{"formula": "B4Ho2OsRe", "sg": "Pmn21", "xc": "PBE", "heat of formation [eV per atom]": -0.56}
{"formula": "IrNi2Re", "sg": "Pmmn", "xc": "r²SCAN", "modulus of rigidity [GPa]": 104, "Young's modulus E [GPa]": 281}
{"formula": "K2Mg3P4Si", "sg": "C222", "xc": "HSE06", "calculated minimum vertical gap between the valence and conduction bands [eV]": 2.45}
{"formula": "InPF6", "sg": "Fm-3m", "xc": "PBE", "net magnetization [μB per atom]": 0.00}
{"formula": "I7MoZr", "sg": "C2/m", "xc": "r2SCAN+rVV10", "heat of formation [eV per atom]": -0.74}
{"formula": "Al2C2Zn", "sg": "R-3m", "xc": "the RPA on formation and cohesion (on PBEsol's orbitals)", "compound formation energy from RPA total energies [eV per atom]": -0.05, "RPA cohesive energy [eV per atom]": 4.33}
{"formula": "Al8Fe4Ni", "sg": "I-42m", "xc": "r²SCAN", "average volume per atom [Å^3/atom]": 13.1}
{"formula": "Cd4Br3Cl5", "sg": "R3m", "xc": "HSEsol", "calculated minimum vertical gap between the valence and conduction bands [eV]": 4.33, "D_calc [g cm⁻³]": 4.34, "formation energy with respect to competing phases [meV/atom]": 2}
{"formula": "strontium fluorotitanate", "sg": "Fm-3m", "xc": "r2SCAN+U", "D_calc [g cm⁻³]": 2.63, "formation energy with respect to competing phases [meV/atom]": 12}
{"formula": "GaLi", "sg": "P63/mmc", "xc": "r²SCAN", "average volume per atom [Å^3/atom]": 15.3, "experimental value": "GaLi (Fd-3m): volume 14.54 Å³/atom (diffraction)"}
{"formula": "Na2Mn2O(AsO4)2", "sg": "Cm", "case": "element: Na", "xc": "r2SCAN+U", "avg. E_bind of Na in the lattice [eV per atom]": 3.91, "average open-circuit voltage (OCV) for full sodium removal [V]": 3.91, "volume change upon sodium uptake relative to the sodium-free structure [%]": 2.6, "energy above competing phases after complete Na removal [meV/atom]": 164, "average voltage for full Na extraction [V]": 3.91}
{"formula": "L12 Pd3Sn", "sg": "Pm-3m", "xc": "PBE", "D_calc [g cm⁻³]": 11.04, "formation energy with respect to competing phases [meV/atom]": -50, "energy of cohesion [eV per atom]": 4.08, "N(EF) [per eV per atom]": 0.23}
{"formula": "AuNdSn", "sg": "F-43m", "xc": "PBE", "heat of formation [eV per atom]": -0.85}
{"formula": "Ni3Sn2Ti2", "sg": "R3m", "xc": "PBE", "average volume per atom [Å^3/atom]": 15.8}
{"formula": "ClIrTe", "sg": "Pmmn", "xc": "r2SCAN+D4", "D_calc [g cm⁻³]": 8.32, "N(EF) [per eV per atom]": 0.055}
{"formula": "Cu3NaS4Ti", "sg": "P-43m", "xc": "r²SCAN", "average volume per atom [Å^3/atom]": 19.7}
{"formula": "sodium rhenate(VII)", "sg": "I41/amd", "xc": "r2SCAN+rVV10", "heat of formation [eV per atom]": -1.96, "experimental value": "NaReO4 (I41/a): formation enthalpy -1043.5 kJ/mol"}
{"formula": "GeMoO10Ta2", "sg": "Cm", "xc": "r²SCAN", "D_calc [g cm⁻³]": 4.87, "energy of cohesion [eV per atom]": 6.34}
{"formula": "NaRb2Te4Tl", "sg": "P-6m2", "xc": "r2SCAN+rVV10", "D_calc [g cm⁻³]": 4.53, "formation energy with respect to competing phases [meV/atom]": 86, "energy of cohesion [eV per atom]": 2.61}
{"formula": "CrF6FeTl", "sg": "I-4m2", "xc": "PBE+U", "calculated VBM–CBM gap [eV]": 1.96}
{"formula": "cadmium dolomite (Mg0.5Cd0.5CO3)", "xc": "r²SCAN", "net magnetization [μB per atom]": 0.00}
{"formula": "TiV2S4", "sg": "C2/m", "xc": "PBEsol", "remark": "the magnetic order is undecided", "max. atomic moment [Bohr magnetons]": 0.45, "μ_0M_s [T]": 0.09, "abs((N_↑ − N_↓)/(N_↑ + N_↓)) at EF [%]": 5, "E(lowest non-FM order) − E(FM) [meV per magnetic atom]": 3}
{"formula": "LiTiRhAs", "sg": "F-43m", "xc": "r²SCAN", "average volume per atom [Å^3/atom]": 14.0}
{"formula": "CNp2", "sg": "R-3m", "case": "no spin", "xc": "r2SCAN+rVV10", "heat of formation [eV per atom]": 0.07}